With DFT (r2SCAN), we obtain for Y$_2$WRuB$_4$ (P2$_1$/m) a signed spin polarisation of the current (majority +, minority −) of 0.0 %, a minimum plasma frequency over all directions of 1.34 eV, a maximum plasma frequency over all directions of 2.16 eV, a resistivity × mean free path (ρλ) of 39.8 10⁻¹⁶ Ω m², a minimum ρλ over the transport axes of 28.9 10⁻¹⁶ Ω m² and a ρ × λ (worst-case axis) of 68.3 10⁻¹⁶ Ω m².
Calculations on ScBr$_2$O$_4$(ClO$_2$) (C2) with HSE06, on the structure from LDA, of the electrons alone, at long wavelengths yield an index of refraction calculated with HSE06 of 1.634 and a birefringence Δn calculated with HSE06 of 0.253.
With G0W0@r2SCAN, we obtain for Li$_2$BeSiS$_4$ (Pmn2$_1$) a calculated direct QP gap (G₀W₀+SOC) of 4.82 eV and a calculated E$_g$,dir − E$_g$ (G0W0+SOC) of 0.00 eV.
Calculations on trizinc tellurate (R3) with DD-r2SCANH with spin-orbit coupling yield a calculated energy gap of 4.38 eV.
Calculations on Li2LaSiN3 (C2/m) with DFT (r2SCAN) (remark: without LO-TO splitting) yield a highest optical phonon frequency at Γ of 879 cm-1.
With hybrid DFT (HSE06), we obtain for BiF5 (I4/m) (remark: without LO-TO splitting) a highest optical phonon frequency at Γ of 621 cm-1. Experiment gives it a highest zone-centre phonon of 618 cm⁻¹ (powder, 293 K, infrared spectroscopy).
Calculations on NiCr$_2$Se$_4$ (C2/m) with DFT (r2SCAN) yield a largest principal effective mass of holes of 2.48 m0, a separation ΔE between the top valence band and the next lower band at the hole band edge of 0.25 eV, a minimum CB to CB+1 separation ΔE$_{min}$ around the CBM of 0.20 eV and a minimum splitting between the top two valence bands near the VBM of 0.03 eV.
With HSE06+D3, we obtain for PdSBr$_2$ (P-1) a magnetic moment per atom of 0.00 μB/atom.
Calculations on Pt$_4$Zn$_5$Ge$_3$ (P-42m) with linear response in r2SCAN yield a λ of 0.93.
With hybrid DFT (HSE06), we obtain for ordered Ba$_{0.5}$Sr$_{0.5}$Cu$_2$O$_2$ (I-4m2) a calculated lowest direct bandgap of 2.94 eV.
With DFT (r2SCAN), we obtain for Li$_2$TeCl$_6$ (P-31m) a magnetic moment per atom of 0.00 μB/atom.
Calculations on sodium aluminum hexafluoride (Fm-3m) with r2SCAN+rVV10 yield a mean atomic volume of 12.0 Å3/atom. In the lab, Na3AlF6 (P21/c) shows a volume of 11.79 Å³/atom (295 K, diffraction).
With PET-OMAD, anharmonic (SCPH) (on a structure that the potential relaxed and DFT didn't), we obtain for LiGaGe-type lithium zinc antimonide (temperature: 300) a static ω$_{min}$ in the supercell (SCPH, ML potential, T = 300 K) of 19 cm-1, a static frequency of the softest cell-doubling mode at 300 K (SCPH, machine-learned potential) of 19 cm-1, a σ^A(300 K) from SCPH using an ML potential of 0.31, a MLIP-based SCPH lattice vibrational free energy at 300 K of -30.7 meV per atom and a minimum T with no imaginary phonon modes (SCPH + MLIP) of 0.0 K.
Calculations on Cd$_3$Si$_8$C$_8$ (P3m1) (wavelength: 633, thickness: 10) with r2SCAN, from the optical spectrum yield a plasma frequency ω$_p$ of the free electrons of 2.92 eV.
With DFT (r2SCAN), we obtain for caesium triborate (P4$_1$) a heat of formation of -2.57 eV atom⁻¹.
With r2SCAN+rVV10, we obtain for NiAsP (Cc) a magnetic moment per atom of 0.00 μB/atom.
Calculations on MgIrSn (F-43m) with DFT (r2SCAN) yield a density of 9.18 g/cm³, an E$_{hull}$ (compound itself excluded from the hull) of 11 meV per atom, a cohesive energy of 4.43 eV atom⁻¹ and a N(E$_F$) of 0.49 per eV per atom.
Calculations on HfO (P-62m) with PET-OMAD, quasi-harmonic to first order (on a structure that the potential relaxed and DFT didn't) yield a direction-averaged linear CTE at 300 K (MLIP) of 7.4 ×10⁻⁶ K⁻¹, a MLIP-predicted mode-averaged Gruneisen parameter at T = 300 K of 1.85, an α$_a$(300 K) from a machine-learned interatomic potential of -9.3 ×10⁻⁶ K⁻¹, a linear thermal expansion coefficient along the b axis at 300 K from a machine-learned potential of -9.3 ×10⁻⁶ K⁻¹ and a MLIP-predicted c-axis CTE at 300 K of 40.8 ×10⁻⁶ K⁻¹.
With r2SCAN+D4, we obtain for Bi$_4$Cd$_2$O$_7$I$_2$ (P2$_1$) a calculated energy gap of 2.41 eV.
With r2SCAN+rVV10, we obtain for Y$_2$RuSi$_3$ (P6/mmm) a signed spin polarisation of the current (majority +, minority −) of 0.0 %, a v$_F$ (rms) of 4.00 10⁵ m/s, a minimum plasma frequency over all directions of 2.52 eV, a resistivity × mean free path (ρλ) of 24.2 10⁻¹⁶ Ω m², a minimum ρλ over the transport axes of 14.6 10⁻¹⁶ Ω m² and a ρ × λ (worst-case axis) of 36.2 10⁻¹⁶ Ω m².
With r2SCAN+rVV10, from the optical spectrum, we obtain for NaZn$_2$Bi$_2$ (I4/mmm) a plasma frequency ω$_p$ of the free electrons of 4.90 eV.
Calculations on YHF (R-3m) with r2SCAN+rVV10 yield a mean atomic volume of 12.4 Å3/atom.
Calculations on NaAuSb (F-43m) with DFT (r2SCAN) yield a magnetic moment per atom of 0.00 μB/atom.
With hybrid DFT (HSE06), we obtain for Hf$_2$SnN$_4$ (Fd-3m) a magnetic moment per atom of 0.00 μB/atom.